Computed values

When hexagonal Ti6RuAlC4 (P-6m2) is calculated with SCAN+rVV10, the calculated energy band gap is 0.00 eV.

When cotunnite hafnium dioxide (under uniaxial strain of -3% in the [010] direction) is calculated with vdW-DF-cx, the calculated minimum vertical band gap is 3.010 eV. As measured, unstrained HfO2 (monoclinic, P21/c) has a smallest direct gap of 5.61 eV (powder, 300 K, diffuse reflectance).

We ran DFT (PBEsol) on trigonal CsRbAg2Te2 (P-3m1) and found that its V/N is 34.7 Å³ per atom.

When tetragonal InBi (indium monobismuthide) (P4/nmm) is calculated with hybrid DFT (HSE06), the V/N is 30.6 Å³ per atom. When it is measured, the volume is 29.88 Å³/atom (diffraction).

We ran DFT (PBEsol) on monoclinic BaSrCa2O8 (C2/m) and found that its calculated energy band gap is 2.40 eV.

When tetragonal Y2PtAu (P4/mmm) is calculated with WC (remark: doubtful), the near-Fermi-level density of states (DOS, window half-width ≈ 0.2 eV) is 0.723 states/eV per atom and the avg. Fermi velocity v_F is 5.211 10⁵ m/s.

When trigonal Ti3TaSn2 (P-3m1) is calculated with DFT (PBEsol), the elastic modulus C33 is 246.2 GPa, the elastic modulus C44 is 53.14 GPa, the free-carrier plasma energy averaged over all directions is 2.544 eV, the intraband plasma frequency ω_p (E ∥ ab) is 2.299 eV, the ω_p ∥ c is 2.975 eV and the ⟨ρλ⟩ (orientational average) is 19.76 10⁻¹⁶ Ω m².

When rhombohedral BaCuZn2 (R3m) is calculated with DFT (r2SCAN), the near-Fermi-level density of states (DOS, window half-width ≈ 0.2 eV) is 0.548 states/eV per atom, the avg. Fermi velocity v_F is 5.556 10⁵ m/s, the free-carrier plasma energy averaged over all directions is 5.118 eV, the intraband plasma frequency ω_p (E ∥ ab) is 5.956 eV, the ω_p ∥ c is 2.763 eV and the ⟨ρλ⟩ (orientational average) is 14.49 10⁻¹⁶ Ω m².